{"compound": "Se", "space_group": "C2/c, #15", "system": "P = 4 GPa", "experiment": "Se (trigonal, P3121) at ambient pressure: hole mass = 1.4 m_e (density-of-states)", "method": "TASK", "hole mass (harmonic mean over directions) [m_e]": 0.499}
{"compound": "PdSn3", "space_group": "Cmce, #64", "system": "+3% biaxial strain parallel to (100), zero out-of-plane strain", "method": "r2SCAN", "density of states within about 0.4 eV of the Fermi level [states/eV per atom]": 0.371, "mean in-plane stress, positive in tension [GPa]": 4.711}
{"compound": "Ni6Ga2In", "space_group": "C2/m, #12", "system": "fixed Ni6Ga2Al cell", "method": "PBEsol", "density of states within about 0.2 eV of the Fermi level [states/eV per atom]": 0.746}
{"compound": "BaSrHg2P2", "space_group": "P-3m1, #164", "method": "HSE06", "calculated band gap [eV]": 0.00}
{"compound": "Co4Ni5Pt", "space_group": "Amm2", "system": "+1.8% shear strain between [100] and [001]", "method": "HSE06", "remark": "doubtful: the cells may be in different spin or electronic states, so their differences needn't come from the stated change", "net moment [μB per atom]": 1.24}
{"compound": "HgS", "space_group": "R3m, #160", "experiment": "HgS (F-43m): volume = 25.05 Å³/atom (diffraction)", "method": "PET-OMat-S (machine-learned potential)", "volume [Å³ per atom]": 27.0}
{"compound": "Pb4CdS2Te3", "space_group": "Cm", "system": "at 2 GPa", "method": "PET-MAD-S 1.6 (machine-learned potential)", "volume [Å³ per atom]": 29.3}
{"compound": "ordered Ba0.5Sr0.5Cl2", "space_group": "P4/mmm, #123", "system": "+2.4% biaxial strain parallel to (110)", "method": "TASK", "remark": "doubtful", "mean electron mass [electron masses]": 0.87}
{"compound": "tetragonal SrTiO3", "space_group": "I4/mcm", "experiment": "band gap = 3.26 eV (perovskite, single crystal, 3 K, optical absorption)", "method": "r2SCAN", "calculated smallest direct gap [eV]": 2.306}
{"compound": "Co2PdSi2", "space_group": "P4/mbm", "system": "+2.4% biaxial strain in the (100) plane, other dimensions held", "method": "r2SCAN", "density of states within about 0.2 eV of the Fermi level [states/eV per atom]": 0.543, "energy relative to the unstrained cell [meV/atom]": 20.12, "mean in-plane stress, positive in tension [GPa]": 11.03}
{"compound": "NiLiAs", "space_group": "F-43m, #216", "method": "r2SCAN", "energy of formation [eV per atom]": -0.39}
{"compound": "MnZn3Te2Se2", "space_group": "Cmm2, #35", "system": "fixed MnNi3Te2Se2 cell", "method": "r2SCAN", "bulk modulus [GPa]": 85}
{"compound": "ordered InSe0.5S0.5", "space_group": "P-6m2, #187", "system": "+2% biaxial strain parallel to (0001), zero out-of-plane strain", "method": "LDA", "energy relative to the unstrained cell [meV/atom]": 5.419, "mean in-plane stress, positive in tension [GPa]": 1.920}
{"compound": "chalcopyrite AgGaS2", "space_group": "I-42d, #122", "system": "+3.6% biaxial strain parallel to (100), zero out-of-plane strain", "method": "PBEsol", "mean electron mass [electron masses]": 0.12}
{"compound": "LiAs3O8", "space_group": "C2/m", "method": "evGW@r²SCAN", "calculated smallest direct gap [eV]": 4.939}
{"compound": "Cd2ZnSe2Te", "space_group": "P3m1, #156", "method": "PBEsol", "calculated smallest direct gap [eV]": 0.510}
{"compound": "La3Cu2Cd4", "space_group": "C2/m, #12", "method": "r2SCAN", "density [g/cm³]": 7.382, "mean distance to the nearest neighbour [Å]": 2.905, "lattice constant a [Å]": 11.28, "lattice constant b [Å]": 4.820, "lattice constant c [Å]": 9.126, "β of the conventional cell [°]": 115.8}
{"compound": "CoNiCu", "space_group": "I4mm, #107", "method": "vdW-DF-cx", "density of states within about 0.2 eV of the Fermi level [states/eV per atom]": 0.927, "mean Fermi velocity [10⁵ m/s]": 3.109, "spin polarisation near the Fermi level [%]": -62.96, "largest spin moment on one atom [μB]": 1.595}
{"compound": "SrGeF", "space_group": "R-3m, #166", "method": "PET-MAD-S 1.6 (machine-learned potential)", "remark": "without LO-TO splitting", "top optical phonon [cm⁻¹]": 285}
{"compound": "CdSn2Se2Te", "space_group": "Cmc21", "system": "on the lattice of PbSn2Se2Te", "method": "HSE06", "calculated band gap [eV]": 0.00}
{"compound": "ordered GaTe0.25Se0.75", "space_group": "P63mc, #186", "system": "ε_[1-100] = +1.5%, uniaxial", "method": "rev-vdW-DF2", "remark": "doubtful: the gap is so narrow that the bands may be inverted", "mean electron mass [electron masses]": 0.06}
{"compound": "Rb2AgAuCl5F", "space_group": "Fmm2", "method": "BEEF-vdW", "remark": "doubtful: it includes the strain energy of another functional's geometry", "energy of formation [eV per atom]": -1.30}
{"compound": "BiMoN3", "space_group": "Ama2, #40", "system": "ε_[100] = -1%, uniaxial", "method": "HSE06", "longest distance from N to its first shell of neighbours [Å]": 2.094, "mean transverse strain [%]": 0.442}
{"compound": "KCoO2", "space_group": "P63/mmc", "method": "r2SCAN", "remark": "without LO-TO splitting", "top optical phonon [cm⁻¹]": 619}
{"compound": "WIr5Pd2", "space_group": "Fmmm, #69", "method": "LDA", "density of states within about 0.2 eV of the Fermi level [states/eV per atom]": 0.874}
{"compound": "Ru2RhAgAl6", "space_group": "Amm2, #38", "method": "PET-OMat-S (machine-learned potential)", "shear modulus (Hill average) [GPa]": 70.24, "Young's modulus (Hill average) [GPa]": 182.3, "Poisson's ratio (Hill average)": 0.298, "longitudinal speed of sound in a polycrystal [km/s]": 6.066, "transverse speed of sound in a polycrystal [km/s]": 3.254, "elastic Debye temperature [K]": 444.8}
{"compound": "MnSnGe", "space_group": "I4mm", "method": "rSCAN", "density of states within about 0.2 eV of the Fermi level [states/eV per atom]": 0.476, "mean Fermi velocity [10⁵ m/s]": 7.266, "spin polarisation near the Fermi level [%]": -5.49, "largest spin moment on one atom [μB]": 3.449}
{"compound": "KCrO2", "space_group": "C2/m, #12", "method": "r2SCAN", "calculated band gap [eV]": 2.65}
{"compound": "Mo3Co2Cu3", "space_group": "R32, #155", "method": "MS1", "remark": "doubtful: a missing or small moment may come from starting with too little spin, or none", "volume [Å³ per atom]": 12.9}
{"compound": "MnFe3S4", "space_group": "P-42m", "system": "on the lattice of MnFe3Se4", "method": "HSE06", "remark": "doubtful", "calculated band gap [eV]": 2.45}
{"compound": "Rh5Cu2", "space_group": "Immm, #71", "system": "ε_[001] = -2.4%, uniaxial", "method": "PET-OMAD-S (machine-learned potential)", "energy relative to the unstrained cell [meV/atom]": 7.484, "uniaxial stress, positive in tension [GPa]": -8.124}
{"compound": "Ba2Al3InO8", "space_group": "P3, #143", "method": "r2SCAN", "calculated smallest direct gap [eV]": 3.582}